Simulation summary

* Hf2ZrS6 (space group Cm), +2% uniaxial strain along [100]: SOGGA theoretical band gap 0.65 eV
* orthorhombic MgCrO<sub>4</sub> (space group Cmcm): GW (G0W0@HSE06) theoretical band gap 5.17 eV
* orthorhombic TiCuAl<sub>6</sub> (space group Cmmm): WC theoretical band gap 0.00 eV
* orthorhombic Fr<sub>2</sub>AgBiBr<sub>3</sub>Cl<sub>3</sub> (space group Fmm2): HSE06 hybrid DFT theoretical band gap 2.45 eV
* tetragonal ordered W<sub>0.375</sub>Mo<sub>0.625</sub> (space group P4mm), in the Ta<sub>3</sub>Mo<sub>5</sub> lattice: HSE06 hybrid DFT theoretical band gap 0.00 eV
* Rb2PtP2 (space group Cmcm): HSE06 hybrid DFT theoretical band gap 1.65 eV
* tetragonal Zr<sub>5</sub>Pt<sub>3</sub> (space group P-4m2): HSE06 hybrid DFT theoretical band gap 0.00 eV [measured: Zr5Pt3 (P63/mcm): band gap = 0 eV (a metal, no gap)]
* Sr2K3TlO4 (space group Cm): HSE12 theoretical band gap 2.58 eV